Eu2AlTaO6 (Fm-3m) | r2SCAN meta-GGA | formation energy per atom: -3.33 eV/atom
KLaAl4Si4 (P-3m1, trigonal) | r2SCAN meta-GGA | formation energy per atom: -0.28 eV/atom
MnFe2S4 (I-42m, tetragonal) | r2SCAN+rVV10 | formation energy per atom: -0.65 eV/atom
MgZn2Sb2 (P-3m1, trigonal), no spin | r2SCAN meta-GGA | formation energy per atom: -0.19 eV/atom
CeNiGa2 (Cmmm, orthorhombic) | r2SCAN meta-GGA | formation energy per atom: -0.64 eV/atom
AgBiS2 (P3_121, trigonal) | r2SCAN+rVV10 | formation energy per atom: -0.33 eV/atom [experiment: AgBiS2 (phase not stated): formation enthalpy -118.6 kJ/mol (298 K, EMF)]
(H3O)4K3Na(SO4)4 (Pc, monoclinic) | r2SCAN+rVV10 | formation energy per atom: -1.47 eV/atom
NaPt (P6_3/mmc, hexagonal) | r2SCAN+rVV10 | formation energy per atom: -0.22 eV/atom
CsK2Cd3As3 (P6_3/mcm, hexagonal) | r2SCAN+rVV10 | formation energy per atom: -0.51 eV/atom
Ni2TlBi2Sb (P6_3/mmc, hexagonal), no spin | r2SCAN meta-GGA | formation energy per atom: -0.08 eV/atom
Sc4(SO3)(SO4)5 (P1, triclinic) | r2SCAN meta-GGA | formation energy per atom: -2.21 eV/atom
LiNiO2 (C2/m) | r2SCAN meta-GGA | formation energy per atom: -1.55 eV/atom [experiment: LiNiO2 (R-3m): formation enthalpy -1.537 eV/atom (powder, 298 K, high-temperature oxide melt drop solution calorimetry)]